{"formula": "rutile germania", "sg": "P4₂/mnm, no. 136", "case": "(101)-oriented surface, 7.3 Å thick film", "xc": "HSE06@PBE", "ionisation energy [eV]": 8.72}
{"formula": "ordered Si₁.₅Ge₀.₅C", "sg": "Cc, no. 9", "case": "(010)-oriented surface, 10.1 Å thick film", "xc": "PBE+D3", "ionisation energy [eV]": 4.72}
{"formula": "Cd4S2SeTe", "sg": "Cm", "case": "(010) surface, 8.6 Å film", "xc": "HSE06@PBE", "ionisation energy [eV]": 6.22}
{"formula": "HfPtSe₄", "sg": "C2/m, no. 12", "case": "nanosheet, layer count 1", "xc": "HSE06@PBE", "ionisation energy [eV]": 5.54}
{"formula": "B2NP", "sg": "R3m", "case": "(11-20) surface, 8.7 Å film", "xc": "WC", "ionisation energy [eV]": 4.87}
{"formula": "MoSeTe", "sg": "P3m1", "case": "sheet, 2 layers", "xc": "rVV10", "remark": "doubtful", "ionisation energy [eV]": 4.24}
{"formula": "ordered Si₀.₅Ge₀.₅C", "case": "nanosheet", "xc": "DFT-HSE06", "ionisation energy [eV]": 5.40}
{"formula": "TiO2", "sg": "Pnma", "case": "(001) surface, 9.0 Å film", "xc": "LDA+U", "ionisation energy [eV]": 6.62, "experimental value": "TiO2 (P42/mnm): ionisation energy 7.36 eV (single crystal, (001) face, photoelectron spectroscopy)"}
{"formula": "gray arsenic", "case": "nanosheet, layer count 1", "xc": "r²SCAN+rVV10", "ionisation energy [eV]": 5.57}
{"formula": "Al₂As₃B", "sg": "P3m1, no. 156", "case": "(112̄0)-oriented surface, 7.6 Å thick film", "xc": "DFT-PBE", "ionisation energy [eV]": 5.17}
{"formula": "Si5GeAs3P3", "case": "sheet", "xc": "DFT-PBE", "remark": "doubtful", "ionisation energy [eV]": 5.49}
{"formula": "PbF₂ (lead(II) fluoride)", "sg": "P4₁2₁2, no. 92", "case": "(001)-oriented surface, 10.0 Å thick film", "xc": "HSE06@PBE", "ionisation energy [eV]": 7.44}